Calculated properties

Compound	Symmetry	Functional	Atomic volume [Å3/atom]	experiment
Li2SrCr2Se5	C2/m	DFT (r2SCAN)	21	-
ThC	#164	DFT (r2SCAN)	19	ThC (Fm-3m): volume = 24.46 Å³/atom (diffraction)